NaCuClI [P3m1]; HSE; electron effective mass 0.28 m_e
Na4SiGeO6 [Cm], superlattice with 2/2 periodicity; SOGGA; electron effective mass 0.45 m_e
Li2Au2SeS [Amm2], superlattice with 1/1 periodicity; GGA-PBEsol; electron effective mass 0.39 m_e
cubic perovskite lanthanum aluminate; r²SCAN; electron effective mass 0.54 m_e
AlGaS2Te [Imm2], superlattice with 1/1 periodicity; GGA-PBEsol; electron effective mass 0.34 m_e
MgCdHg2Se4 [Pmm2]; r²SCAN; electron effective mass 0.06 m_e
PtGeSe [P213]; TASK (remark: doubtful); electron effective mass 1.30 m_e
RbBrCl2 [R-3m]; PBEsol+D3; electron effective mass 0.94 m_e
K2Na2PoTe [P4/nmm], 2 + 2 superlattice; r²SCAN; electron effective mass 0.22 m_e
Cu4Ge2TeSSe4 [Cm], 1 + 1 superlattice; N12 (remark: doubtful: the gap is so narrow that the bands may be inverted); electron effective mass 0.16 m_e
USbAsO6 [Cm], superlattice with 1/1 periodicity; HSE06+D3(BJ) (remark: doubtful); electron effective mass 5.98 m_e
InGaP2 [Cmmm], superlattice with 3/3 periodicity; HSE (remark: doubtful); electron effective mass 0.30 m_e [experiment: InGaP2 (alloy, F-43m): electron mass 0.092 m_e (film, optically detected cyclotron resonance)]
MgSiAsP [P-4], superlattice with 2/2 periodicity; r²SCAN; electron effective mass 0.36 m_e
Ba2ZrTiO6 [P4/mmm], superlattice with 1/1 periodicity; LDA (remark: doubtful); electron effective mass 0.66 m_e
B2AsP [P-4m2], 1 + 1 superlattice; HSE (remark: doubtful); electron effective mass 0.40 m_e
NaLiTa2O6 [R3], 2 + 2 superlattice; HSE; electron effective mass 0.75 m_e
ZnCdC2N4 [R-3m], superlattice with 1/1 periodicity; LDA; electron effective mass 0.70 m_e
Rb2Pt3Se4 [Fmmm]; GGA-PBEsol; electron effective mass 0.64 m_e
Sn2Ge2SSe3 [Pm], superlattice with 4/4 periodicity; rev-vdW-DF2; electron effective mass 0.22 m_e
Cs2BiSbTe4 [Pm], superlattice with 2/2 periodicity; GGA-PBEsol; electron effective mass 0.14 m_e
Ag2ScInS4 [P2221], superlattice with 2/2 periodicity; r²SCAN; electron effective mass 0.33 m_e
ZnCdTaN3 [Cm], superlattice with 1/1 periodicity; LDA; electron effective mass 0.60 m_e
KNaCu2Te2 [P-3m1]; GGA-PBEsol; electron effective mass 0.10 m_e
CsAuSeS [P2/m], superlattice with 4/4 periodicity; r²SCAN; electron effective mass 0.59 m_e
wolframite-type gallium niobate; LAK; electron effective mass 1.11 m_e
CsRbCaMgSb2 [Pmm2], superlattice with 1/1 periodicity; HSE; electron effective mass 0.18 m_e
Mg3ZnSe2Te2 [Pmm2]; r²SCAN; electron effective mass 0.21 m_e
RbZnP [P63/mmc]; rMS-RPBEl; electron effective mass 0.14 m_e
CdZn5Se6 [R3]; LDA; electron effective mass 0.08 m_e
Sr2Ag2Bi2Se3S3 [Pm], superlattice with 1/1 periodicity; r²SCAN; electron effective mass 0.32 m_e
SnSiO4 [Cmmm]; GGA-PBEsol; electron effective mass 0.27 m_e
SnPbBi2O4Cl2 [Amm2]; GGA-PBEsol; electron effective mass 0.32 m_e